DFT results

As measured, unstrained SiC (F-43m) has a volume of 10.35 Å³/atom (diffraction). We ran GFN1-xTB (tight binding) on 3C-silicon carbide (uniaxial [110] strain of +3%) and found that its volume is 11.5 Å³ per atom. When AlScN2 (space group C2/m) (+2% (001) biaxial strain) is calculated with hybrid DFT (HSE06), the computed smallest direct gap is 2.728 eV. We ran revPBE on wurtzite beryllium selenide and found that its energy of formation is -0.71 eV per atom. We ran GFN1-xTB (tight binding) on Mo2S3Se (space group P21/m) (uniaxial [010] strain of +1.5%) (remark: doubtful: it relaxed to a cell whose proportions differ from the given one's by over 8%) and found that its volume is 18.7 Å³ per atom.